First-principles data

According to PBE, Be12V [I4/mmm] has a cell volume per atom of 8.4 Å^3/atom.
Experiment gives NbRu (P4/mmm) at ambient pressure a volume of 15.21 Å³/atom (diffraction). At the PBEsol level, NbRu [P4/mmm] (at 5 GPa) shows a cell volume per atom of 15.1 Å^3/atom.
At the GFN1-xTB (tight binding) level, Sn3Ge5 [P3m1] shows a cell volume per atom of 27.5 Å^3/atom.
According to PBE, Ga$_{2}$InSb$_{3}$ [P3m1] (at 1.5 GPa) has a cell volume per atom of 31.0 Å^3/atom.
In the lab, Sm2O3 (C2/m) shows a volume of 14.97 Å³/atom (diffraction). According to PBEsol, Sm2O3 [P-3m1] has a cell volume per atom of 14.0 Å^3/atom.
At the GFN1-xTB (tight binding) level, trigonal W₃ReS₂Se₆ [P3m1, No. 156] (remark: doubtful: it relaxed to a cell whose proportions differ from the given one's by over 8%) shows a cell volume per atom of 18.4 Å^3/atom.
At the PET-OMat-S (machine-learned potential) level, Cd2TeS [P4/mmm] shows a cell volume per atom of 25.1 Å^3/atom.
Measurements on FePt (P4/mmm) find a volume of 13.70 Å³/atom (diffraction). At the PBEsol level, L10 FePt [P4/mmm] shows a cell volume per atom of 13.4 Å^3/atom.